DFT results

[GGA-PBEsol] CdLaAu2Zn2 (P-3m1), +2.25% uniaxial strain along [11-20]: mean atomic volume = 20.2 Å³ per atom
[rev-vdW-DF2] NbW3Se7Te (P3m1): mean atomic volume = 21.4 Å³ per atom
[HSEsol+SOC] La4Au3Ag (Pmm2): mean atomic volume = 27.1 Å³ per atom
[rVV10] TaTi2Se6 (C2/m), -1.2% biaxial strain in the (001) plane: mean atomic volume = 23.0 Å³ per atom
[MS1] Nb2MnFeIr2Al2 (P-4m2): mean atomic volume = 14.1 Å³ per atom
[OFR2] Hf4Ta4Ti7Mn (P-43m): mean atomic volume = 17.7 Å³ per atom
[PET-OMat-S (machine-learned potential)] Ca3SiO (Pnma), at 1.5 GPa: mean atomic volume = 20.6 Å³ per atom [measured: Ca3SiO (Pnma) at ambient pressure: volume 20.98 Å³/atom (diffraction)]
[PET-OMat-S (machine-learned potential)] MoNiCuAl (P4mm), +2% biaxial strain in the (100) plane: mean atomic volume = 13.2 Å³ per atom
[LDA] KLiCdSe2 (C2/m): mean atomic volume = 26.0 Å³ per atom
[rev-vdW-DF2] 1T'-MoTe2, at 0.5 GPa: mean atomic volume = 25.1 Å³ per atom [measured: MoTe2 (P63/mmc) at ambient pressure: volume 24.96 Å³/atom (diffraction)]
[SevenNet-0 (machine-learned potential)] CePtPO (P4/nmm): mean atomic volume = 16.8 Å³ per atom
[LDA] C6H11F6N2P (P2_1/c), at 2 GPa: mean atomic volume = 7.7 Å³ per atom [measured: C6H11F6N2P (P21/c) at ambient pressure: volume 9.88 Å³/atom (173 K, diffraction)]
[PET-OMat-S (machine-learned potential)] InBSb2 (P3m1): mean atomic volume = 25.1 Å³ per atom
[GGA-PBEsol] NbWMn2 (Fm-3m): mean atomic volume = 13.5 Å³ per atom
[r²SCAN] gamma-ZrH: mean atomic volume = 13.1 Å³ per atom [measured: volume 13.01 Å³/atom (diffraction)]
[GFN1-xTB (tight binding)] In4AlP4As (R3m), -1% biaxial strain in the (11-20) plane: mean atomic volume = 25.3 Å³ per atom
[r²SCAN] K2CdSiTe4 (Fmm2), +0.75% biaxial strain in the (010) plane: mean atomic volume = 33.8 Å³ per atom
[GGA-PBEsol] FeCo2Ni (I-4m2), +1.6% biaxial strain in the (001) plane: mean atomic volume = 10.7 Å³ per atom
[GGA-PBEsol] ScSiIO6 (P312): mean atomic volume = 10.7 Å³ per atom
[GGA-PBEsol] CuGa2PS2 (I-4m2), +4.5% uniaxial strain along [001]: mean atomic volume = 19.1 Å³ per atom
[GGA-PBEsol] MnP-type MoAs (Pnma), +1% biaxial strain in the (001) plane: mean atomic volume = 16.0 Å³ per atom
[HSE06] RbKCu4Cl4I2 (Pm), +3% biaxial strain in the (100) plane: mean atomic volume = 28.8 Å³ per atom
[r²SCAN] Mg4SnS2Se3 (R-3m): mean atomic volume = 20.6 Å³ per atom
[GGA-PBEsol] triclinic CuWO4 (P-1), +3% uniaxial strain along [001]: mean atomic volume = 11.2 Å³ per atom [measured: unstrained CuWO4 (P-1): volume 11.02 Å³/atom (diffraction)]